Simulation summary

- Zr-Nb-V-Re compound Zr₂NbV₂Re [C2/m]: PET-MAD-S 1.6 (machine-learned potential) compression modulus 138 GPa
- ordered Sn₀.₇₅Si₀.₂₅O₂ [R3̄], +1% biaxial strain in the (0001) plane, other dimensions held: rigid-ion Morse (force field) total energy per atom referenced to zero strain 3.954 meV per atom, average in-plane stress (tensile positive) 6.000 GPa
- TiSSe, ultrathin sheet, on the lattice of MoSSe: PBEsol ⟨dNN⟩ 2.421 Å, vertical distance between the top and bottom atoms 3.212 Å, mean Ti-site bond distance (CN = 6) 2.452 Å
- ZnMn₆GeC₂ [P4/mmm]: SevenNet-l3i5 (machine-learned potential) c44 55.97 GPa
- strontium zirconium lead oxide Sr₂ZrPbO₆ [Fm3̄m]: PBEsol D_calc 6.541 g/cm^3, ⟨dNN⟩ 2.234 Å, length of lattice vector a 8.332 Å, mean Sr-site bond distance (CN = 12) 2.946 Å
- Al₄P₂AsSb [P4̄2m], -3.6% uniaxial strain along [110], other dimensions held: GFN1-xTB (tight binding) softest optical mode frequency at q = 0 (negative if unstable) 31.37 cm^-1
- Zn₄Cd₂PbSnTe₈ [Pm]: HSE06@PBE computed Eg 1.35 eV
- defect chalcopyrite mercury gallium sulfide, +0.5% biaxial strain in the (001) plane: PBEsol length of lattice vector a 5.538 Å, unit-cell parameter c 10.18 Å, D_calc 4.983 g/cm^3, ⟨dNN⟩ 2.324 Å, shortest Ga–neighbor distance in the first coordination shell 2.287 Å, longest center-to-vertex distance in the Ga coordination polyhedron 2.287 Å; vs experiment: unstrained HgGa2S4 (I-4): a = 5.49 Å; unstrained HgGa2S4 (chalcopyrite type, I-4): density 4.95 g/cm³
- lithium tantalum niobium oxide Li₂TaNbO₆ [R3̄], at 6 GPa: PBEsol (remark: doubtful) directional harmonic mean hole mass ⟨1/mh*⟩⁻¹ 1.601 m0
- LiNbO3 [C2/m], +0.8% uniaxial strain along [100]: PBEsol (remark: doubtful) average electron effective mass 2.41 m0
- Ag-Al compound AgAl [P6̄m2], -1% biaxial strain in the (0001) plane: PBEsol lattice strain Δd/d0 of the (0001) planes 0.835 %
- lead zinc selenide PbZn₄Se₅ [I4/mmm], at 1.5 GPa: PBE dilatation ΔV/V -2.441 %
- hafnium niobium oxide HfNbO₄ [P4̄m2]: SevenNet-0 (machine-learned potential) formation energy per atom -2.91 eV/atom
- GeSnS₂Se₂, ultrathin sheet, -2.4% uniaxial strain along a shortest lattice vector: PBEsol total energy per atom referenced to zero strain 5.341 meV per atom, uniaxial membrane stress (negative in compression) -1.878 N/m
- Ni3Fe [Fm-3m]: PBE atomic volume 11.2 Å3/atom; vs experiment: Ni3Fe (Pm-3m): volume 11.14 Å³/atom (diffraction)
- In₂GeSiO₇ [Cm]: SevenNet-l3i5 (machine-learned potential) G_Hill 50.49 GPa, Hill Young's modulus EH 134.4 GPa, polycrystalline Poisson's ratio ν (Hill average) 0.331, vL (polycrystal) 6.213 km/s, polycrystalline transverse sound velocity 3.124 km/s, elastic-constant Debye temperature TD 444.6 K